marcasite FeS<sub>2</sub> by PET-MAD-S 1.6 (machine-learned potential) => atomic volume 13 Å³/atom; vs lab value: volume = 13.61 Å³/atom (diffraction)
lithium niobium sulfide Li<sub>3</sub>NbS<sub>4</sub> [No. 215] by r2SCAN => atomic volume 28 Å³/atom
Al<sub>4</sub>As<sub>4</sub>Ga<sub>2</sub>NP [No. 21] by LDA => atomic volume 19 Å³/atom
GeSi<sub>7</sub>Ti<sub>4</sub> [No. 5], uniaxial [001] strain of -1.2% by PBE => atomic volume 14 Å³/atom